In experiments on Bi2TeSe2 (R-3m), the volume is 29.43 Å³/atom (diffraction).
Task: estimate the r2SCAN+D4 result for tetradymite-type Bi2TeSe2.
Answer: V/N 31.2 Å³ per atom

Task: estimate the r2SCAN+rVV10 result for Na6MgTi3Si2O24P4 (1-10) [P1, no. 1].
Answer: surface energy per unit area 0.97 J/m²